Computed values

tetragonal VZrC2 [#123], constrained to the HfZrC2 lattice
functional: PBE
longitudinal acoustic velocity (polycrystalline average): 7.188 km s⁻¹
transverse acoustic velocity vT in polycrystalline form: 4.598 km s⁻¹
elastic-constant Debye temperature TD: 643.0 K

orthorhombic Cs2AgInBr3Cl3 [#65]
functional: PBE
remark: doubtful: it includes the strain energy of another functional's geometry
formation energy from the elements: -1.27 eV/atom

B2 IrAl [#221]
functional: MACE-MPA-0 (machine-learned potential)
mean atomic volume: 13.6 Å3/atom

bcc Fe [#229], initial space group Fmmm, No. 69
functional: PBEsol
remark: doubtful
K0: 218 GPa
experimental value: bulk modulus = 168 GPa